Simulation summary

half-Heusler titanium cobalt antimonide, (111) in-plane biaxial strain of +2.4%, no out-of-plane cell relaxation | DFT-PBE | average nearest-neighbor distance: 2.549 Å | shortest Co nearest-neighbour distance: 2.536 Å | maximum first-shell bond length around cobalt: 2.609 Å
monoclinic SiGe<sub>5</sub>N<sub>8</sub> [Cc, monoclinic], (001) in-plane biaxial strain of -2.4%, no out-of-plane cell relaxation | DFT-r2SCAN | energy difference ΔE with respect to the unstrained lattice: 20.55 meV atom⁻¹ | avg. in-plane stress (+ = tension): -11.93 GPa
rhombohedral BiSbSe<sub>2</sub>Te [R3m, rhombohedral] | PBE+D3(BJ) (remark: without LO-TO splitting) | highest-frequency Γ mode without LO–TO splitting: 181 1/cm; vs expt.: highest zone-centre phonon = 186.6 cm⁻¹ (5 K, polarised Raman scattering)
tetragonal CuCdF<sub>4</sub> [P4/mmm, tetragonal] | DFT (LDA) (remark: not the ground state) | net magnetization: 0.00 μB/atom
GaAlO3 [Cm], -1.5% biaxial strain in the (001) plane | GLLB-SC | calculated E<sub>g</sub> (direct): 6.156 eV; vs expt.: GaAlO3 (alloy, R-3c): band gap = 6.45 eV (film, XPS energy-loss onset)
tetragonal Pb<sub>3</sub>Na [P4/mmm, tetragonal], -0.75% biaxial strain parallel to (110) | SevenNet-0 (machine-learned potential) (remark: doubtful) | energy difference ΔE with respect to the unstrained lattice: 0.421 meV atom⁻¹ | avg. in-plane stress (+ = tension): -0.296 GPa
Nb<sub>2</sub>VTaS<sub>8</sub>, nanosheet, biaxially strained in plane by -2.4% | WC | net magnetization: 0.07 μB/atom
orthorhombic HfWO<sub>4</sub> [Cmmm, orthorhombic] | PET-OMat-S (machine-learned potential) (remark: doubtful: it relaxed to a cell whose proportions differ from the given one's by over 8%; without LO-TO splitting) | highest-frequency Γ mode without LO–TO splitting: 737 1/cm
trigonal lithium calcium orthosilicate [P3<sub>1</sub>21, trigonal] | MACE-MPA-0 (machine-learned potential) | G<sub>VRH</sub>: 53.48 GPa | Young's modulus E in the Hill approximation: 131.6 GPa | elastic tensor component C<sub>11</sub>: 136.5 GPa | elastic tensor component C<sub>12</sub>: 38.61 GPa | elastic tensor component C<sub>13</sub>: 49.81 GPa | elastic tensor component C<sub>33</sub>: 196.9 GPa
monoclinic InYN<sub>2</sub> [P2<sub>1</sub>/m, monoclinic] | DFT-r2SCAN | cell volume per atom: 13.7 Å³/atom
Al4As3Sb [Pmm2], -2.4% biaxial strain in the (100) plane, other dimensions held | GFN1-xTB (tight binding) | energy difference ΔE with respect to the unstrained lattice: 13.71 meV atom⁻¹ | avg. in-plane stress (+ = tension): -4.306 GPa
tetragonal BST 50/50 [I4mm, tetragonal], uniaxial strain ∥ [100]: +1% | DFT-PBEsol | cell volume per atom: 12.4 Å³/atom
rhombohedral CdZnTe<sub>2</sub> [R3m, rhombohedral] | PBE+D3(BJ) | mass per unit volume: 5.551 g/cm3 | average nearest-neighbor distance: 2.668 Å | a-axis lattice constant: 4.456 Å | unit-cell parameter c: 22.60 Å | mean Zn-site bond distance (CN = 4): 2.739 Å
monoclinic Al<sub>6</sub>Cu<sub>2</sub>Rh [C2/m, monoclinic], uniaxial strain ∥ [100]: -2% | DFT-PBE | cell volume per atom: 16.5 Å³/atom
cubic PbZrSr<sub>2</sub>O<sub>6</sub> [Fm-3m, cubic] | DFT-PBE (remark: doubtful) | directionally averaged hole effective mass (harmonic mean): 1.200 mₑ
Cu3Au-type Pt<sub>3</sub>Mn | DFT-PBEsol | a-axis lattice constant: 3.873 Å | mass per unit volume: 18.30 g/cm3 | average nearest-neighbor distance: 2.739 Å; vs expt.: a = 3.897 Å (diffraction)
MnAl2Te4 [I-42m], +1.8% shear strain between [001] and [100] | DFT-PBEsol | directionally averaged hole effective mass (harmonic mean): 0.704 mₑ | highest spin magnetic moment among all atomic sites: 4.120 Bohr magnetons
monoclinic Ni<sub>4</sub>Pt<sub>2</sub>FeMn [C2/m, monoclinic] | RPBE | D(E) averaged from about 0.2 eV below to about 0.2 eV above E<sub>F</sub>: 0.712 states/eV per atom | spin polarization near the Fermi level: -43.68 % | highest spin magnetic moment among all atomic sites: 3.477 Bohr magnetons
AuAgSn2 [Imm2] | DFT (LDA) | calculated band gap: 0.00 eV
tetragonal ZrHfAs<sub>3</sub>Se [P4mm, tetragonal], (110) in-plane biaxial strain of +3%, no out-of-plane cell relaxation | PET-OMat-S (machine-learned potential) | energy difference ΔE with respect to the unstrained lattice: 27.20 meV atom⁻¹ | avg. in-plane stress (+ = tension): 6.728 GPa
GeS [P63mc] | rev-vdW-DF2 | cell volume per atom: 25.2 Å³/atom; vs expt.: GeS (Pnma): volume = 20.48 Å³/atom (diffraction)
rhombohedral NiZnO<sub>2</sub> [R-3m, rhombohedral] | BLYP | highest spin magnetic moment among all atomic sites: 1.527 Bohr magnetons
tetragonal MoVN<sub>2</sub> [P4/mmm, tetragonal] | revTPSS (remark: doubtful) | average Fermi velocity: 3.838 10⁵ m/s
1T-NbTe2 [P-3m1] | PBE+D3(BJ) | formation enthalpy: -0.42 eV/atom
rhombohedral ScB<sub>4</sub>P<sub>5</sub> [R3m, rhombohedral] | PET-OMat-S (machine-learned potential) (remark: without LO-TO splitting) | highest-frequency Γ mode without LO–TO splitting: 771 1/cm
cubic TiSnBa<sub>2</sub>O<sub>6</sub> [Fm-3m, cubic], +2% biaxial strain parallel to (001) | PET-OMat-S+D3(BJ) (machine-learned potential) | cell volume per atom: 14.0 Å³/atom
In2PBr, sheet, -1.2% biaxial strain in its plane | HSE06@PBE | calculated E<sub>g</sub> (direct): 1.555 eV
rhombohedral Al<sub>3</sub>LuO<sub>6</sub> [R3, rhombohedral] | SevenNet-l3i5 (machine-learned potential) | bulk modulus B<sub>0</sub>: 191 GPa
rhombohedral V<sub>2</sub>Ti<sub>3</sub>C<sub>2</sub>N<sub>3</sub> [R3m, rhombohedral], shear strain of +5.4% between the [0001] and [1-100] directions | PET-OMat-S (machine-learned potential) | energy difference ΔE with respect to the unstrained lattice: 14.75 meV atom⁻¹ | shear stress: 9.524 GPa
monoclinic SnCuAg<sub>2</sub> [P2<sub>1</sub>/m, monoclinic], +2.4% biaxial strain parallel to (001) | DFT-PBE (remark: doubtful: the k-mesh, or the interpolation on it, may be too coarse) | D(E) averaged from about 0.2 eV below to about 0.2 eV above E<sub>F</sub>: 0.273 states/eV per atom
tetragonal MnHgTe<sub>2</sub> [P-4m2, tetragonal], -0.75% biaxial strain parallel to (001) | DFT-PBE | a-axis lattice constant: 4.536 Å | unit-cell parameter c: 6.482 Å | mass per unit volume: 6.360 g/cm3 | average nearest-neighbor distance: 2.749 Å | shortest Te nearest-neighbour distance: 2.707 Å | maximum first-shell bond length around tellurium: 2.872 Å
orthorhombic MnSiO<sub>4</sub> [Cmmm, orthorhombic], (001) in-plane biaxial strain of +1%, no out-of-plane cell relaxation | DFT-PBE | highest spin magnetic moment among all atomic sites: 2.568 Bohr magnetons | energy difference ΔE with respect to the unstrained lattice: 2.440 meV atom⁻¹ | avg. in-plane stress (+ = tension): 4.980 GPa